## alpha-stannous oxide, 2D form, 2L
DFT (LDA) results
calculated E<sub>g</sub>^dir: 2.013 eV
expt.: bulk SnO (P4/nmm): smallest direct gap 2.27 eV

## beta-digallium triselenide (space group Cc), (010) face, d<sub>slab</sub> = 17.5 Å
HSE06@PBE results
calculated E<sub>g</sub>^dir: 2.155 eV
expt.: bulk Ga2Se3 (β, Cc): band gap 1.98 eV (300 K, electrical)

## ordered Ga<sub>0.6</sub>Al<sub>0.4</sub>Sb, thin film exposing the (11-20) face, approximately 9 Å thick, {110} in cubic notation
HSE06@PBE results
calculated E<sub>g</sub>^dir: 1.526 eV

## TiO2 (space group P3121)
DFT (r2SCAN) results
calculated E<sub>g</sub>^dir: 3.953 eV
expt.: TiO2 (anatase, I41/amd): smallest direct gap 3.5 eV

## GaAlSe<sub>3</sub> (space group Cm), (010) face, d<sub>slab</sub> = 5.7 Å
vdW-DF results
calculated E<sub>g</sub>^dir: 0.986 eV

## ordered AlP<sub>0.25</sub>As<sub>0.5</sub>Sb<sub>0.25</sub> (space group R3m), (11-20) face, d<sub>slab</sub> = 6.1 Å
HSEsol results
remark: doubtful: the step to a band edge, which was taken from another method's bands, may not hold here
calculated E<sub>g</sub>^dir: 0.610 eV

## Na<sub>3</sub>Cl<sub>2</sub>I (space group P-3m1), (10-10) face, d<sub>slab</sub> = 11.0 Å
DFT-PBE results
calculated E<sub>g</sub>^dir: 3.143 eV

## GeSi<sub>5</sub> (space group Imm2)
hybrid DFT (HSE06) results
calculated E<sub>g</sub>^dir: 1.705 eV

## Janus SnSSe, 2D form, 3L
DFT (LDA) results
calculated E<sub>g</sub>^dir: 1.010 eV

## wurtzite MgTe (space group P63mc)
PBE0@PBE results
calculated E<sub>g</sub>^dir: 3.931 eV
expt.: band gap 3.49 eV (β, wurtzite, direct)

## Ag2Se (space group Cmcm), (100) surface, 6.9 Å film
DFT-PBEsol results
calculated E<sub>g</sub>^dir: 1.302 eV
expt.: bulk Ag2Se (P212121): band gap 0.07 eV (approximate)

## MoSeTe (space group P-3m1)
r2SCAN+D3(BJ) results
calculated E<sub>g</sub>^dir: 1.308 eV

## magnesium niobate (space group P-42<sub>1</sub>m), (100) face, d<sub>slab</sub> = 7.1 Å
DFT-PBEsol results
calculated E<sub>g</sub>^dir: 2.797 eV
expt.: bulk MgNb2O6 (Pbcn): optical gap 4.2 eV (single crystal, 15 K, optical absorption edge)

## ordered GaSe<sub>0.5</sub>S<sub>0.5</sub> (space group P-3m1), 2D form, number of layers: 1
optB88-vdW results
calculated E<sub>g</sub>^dir: 2.210 eV

## antifluorite K2O (space group Fm-3m), (110) surface, 6.7 Å film
DFT-PBEsol results
calculated E<sub>g</sub>^dir: 1.154 eV

## ilmenite NaSbO3 (space group R-3)
HSE06@PBE results
calculated E<sub>g</sub>^dir: 4.862 eV
expt.: band gap 3.6 eV (ilmenite)